DFT results

Compound & Symmetry & Case & Functional & Volume [Å³ per atom] & experiment \\
\hline
orthorhombic Al$_{2}$Ba$_{3}$Si$_{2}$ & Immm, orthorhombic & +3% (100) biaxial strain & DFT (PBE) & 33 & unstrained Al2Ba3Si2 (Immm): volume = 29.86 Å³/atom (diffraction) \\
AlB3N4 & Imm2 & at 2 GPa & PET-OMat-S+D3(BJ) (machine-learned potential) & 10 & - \\
Hf2Pd & I4/mmm & - & DFT (PBEsol) & 19 & volume = 19.48 Å³/atom (diffraction) \\
RbMoIn2F6 & Fm-3m & - & MACE-MPA-0 (machine-learned potential) & 21 & - \\
antifluorite Mg2Sn & Fm-3m & - & LAK & 27 & volume = 25.73 Å³/atom (diffraction) \\
hexagonal C$_{2}$SiSn & P6$_{3}$mc, hexagonal & - & PBE+D3(BJ) & 13 & - \\
C49 HfSi2 & Cmcm & - & DFT (PBEsol) & 16 & volume = 16.23 Å³/atom (diffraction) \\
body-centered cubic Sr & - & - & DFT (PBEsol) & 51 & Sr (Fm-3m): volume = 56.32 Å³/atom (diffraction) \\
rhombohedral AlGa$_{2}$LuO$_{6}$ & R3, rhombohedral & - & DFT (PBEsol) & 10 & - \\
rhombohedral C$_{6}$SiSn$_{3}$ & R3m, rhombohedral & - & DFT (PBEsol) & 13 & - \\
HfNbSe4 & P2/m & at 3 GPa & PBE+D3(BJ) & 21 & - \\
trigonal CdHgSSe & P3m1, trigonal & - & rSCAN & 28 & - \\
Ti4GeSi7 & C2 & -3.6% uniaxial strain along [010] & DFT (PBEsol) & 14 & - \\
tetragonal GeO & P4/nmm, tetragonal & at p = 1 GPa & rev-vdW-DF2 & 14 & - \\
Al4NPSb2 & R3m & at 2 GPa & DFT (PBEsol) & 21 & - \\
rhombohedral GaO$_{3}$Sc & R3c, rhombohedral & - & DFT (LDA) & 10 & - \\